{"compound": "stishovite (SiO₂)", "system": "(001) face, 6.7 Å thick film", "method": "RPBE", "ionisation energy [eV]": 6.68, "experiment": "SiO2 (amorphous): ionisation energy 9.4 eV"}
{"compound": "(110)-oriented α-CsCl surface", "system": "17.2 Å thick film", "method": "r2SCAN", "calculated minimum direct energy gap [eV]": 5.288, "experiment": "bulk CsCl (Pm-3m): band gap 8.3 eV"}